We ran r²SCAN+U on MnNi37O38 [R-3] and found that its compression modulus is 211 GPa. When α-copper(II) orthovanadate is calculated with r²SCAN+U+rVV10, the compression modulus is 89 GPa. In experiments on Cu3V2O8 (P-1), the bulk modulus is 52 GPa (high-pressure synchrotron X-ray diffraction). We ran r2SCAN on PdSiTe2 [I-42d] and found that its compression modulus is 61 GPa. When CsLiGa2Te2Se2 [P21/m] is calculated with r²SCAN+rVV10, the compression modulus is 26 GPa. When GaIn5Pt3Rb [P3m1] is calculated with r²SCAN+rVV10, the compression modulus is 55 GPa. We ran r2SCAN on BaFMgP [P4/nmm] and found that its compression modulus is 52 GPa. We ran r²SCAN+rVV10 on Bi3S6Sb [P21/m] and found that its compression modulus is 40 GPa. When NH4Mo6S12·3NH3 [Pm] is calculated with r²SCAN+rVV10, the compression modulus is 32 GPa. When CNV6 [P1] is calculated with r2SCAN, the compression modulus is 228 GPa. When PdY [Pm-3m] is calculated with r2SCAN, the compression modulus is 97 GPa. We ran r²SCAN+rVV10 on Hf2S3Te [P-3m1] and found that its compression modulus is 33 GPa. When Ca3SiO5 (C3S) [P63mc] is calculated with r2SCAN, the compression modulus is 105 GPa. We ran r2SCAN on Cu2OTi3 [P4132] and found that its compression modulus is 164 GPa. We ran LDA on Ga2Ni3Sb [P6/mmm] and found that its compression modulus is 155 GPa. We ran r2SCAN on As2F6Hg6PbS2 [P3m1] and found that its compression modulus is 15 GPa. When InPdTl2 [Cmce] is calculated with r2SCAN, the compression modulus is 49 GPa.